Compound	Symmetry	Case	Theory	Remark	Result	experimental value
Al4La	I4/mmm, No. 139	at the lattice parameters of SrAl4	GGA-PBEsol	-	mean nearest-neighbour (NN) spacing 2.772 angstrom; average distance from the La site to its 16 nearest neighbors 3.467 angstrom	-
EuGe2-type CaSi2	P-3m1, No. 164	-	WC	-	resistivity–mean free path product in the basal plane 27.16 10⁻¹⁶ Ω m²; ρλ product along [001] 49.39 10⁻¹⁶ Ω m²	-
NaAlGa	P4/nmm	-	GGA-PBEsol	doubtful	electron-phonon resistivity at 300 K 21.2 uOhm cm	-
α-ThSi2-type LaSi2	I41/amd	-	PET-OMAD-S (machine-learned potential)	-	atomic volume 20.9 A^3/atom	-
MgTe	Cmc21, No. 36	-	vdW-DF-C09	-	directional harmonic mean hole mass ⟨1/m_h*⟩⁻¹ 0.460 m0	-
KSe2Y	R-3m, No. 166	-	GGA-PBEsol	-	average electron effective mass 0.51 m0	-
L11 PtCu	R-3m	+2% biaxial strain in the (0001) plane	MEAM (force field)	-	E_strained − E_unstrained 9.794 meV atom⁻¹; mean biaxial stress (tension positive) 5.365 GPa	-
zinc-blende HgSe	F-43m, No. 216	under an applied pressure of 8 GPa	r²SCAN	-	calculated band gap 0.00 eV	HgSe (F-43m) at ambient pressure: band gap 0.0 eV (zero-gap material)
fcc Ir	Fm-3m, No. 225	-	GGA-PBE	-	DOS near E_F (about ±0.4 eV) 0.969 states/eV per atom	-
fcc Ca	-	under an applied pressure of 1 GPa	GGA-PBEsol	-	DOS near E_F (about ±0.2 eV) 1.204 states/eV per atom; Fermi velocity averaged over the Fermi surface 3.280 10⁵ m/s; direction-averaged Drude plasma frequency 3.811 eV; ⟨ρλ⟩ (orientational average) 11.84 10⁻¹⁶ Ω m²	-
Nb	Im-3m, No. 229	-	GGA-PBE	-	atomic volume 18.2 A^3/atom	volume 17.98 Å³/atom (diffraction)
stishovite (O2Si)	-	-	MACE-MPA-0 (machine-learned potential)	-	formation enthalpy -2.78 eV/atom	formation enthalpy -874.4 kJ/mol (stishovite, 298 K)
ordered NaI0.75Br0.25	Pm-3m, No. 221	-	TPSS	-	calculated band gap 3.97 eV	-
Ruddlesden-Popper O4Sr2Ti	I4/mmm, No. 139	-	r²SCAN	-	atomic volume 13.7 A^3/atom	volume 13.58 Å³/atom (diffraction)
Mg2N2Sr	P-3m1, No. 164	-	r²SCAN	doubtful	average electron effective mass 0.23 m0	-
GeSi5	I-4m2	-	GGA-PBEsol	-	G_Hill 60.29 GPa; E_Hill 147.7 GPa; second-order elastic constant C11 177.9 GPa; second-order elastic constant C12 32.19 GPa; second-order elastic constant C13 59.08 GPa	-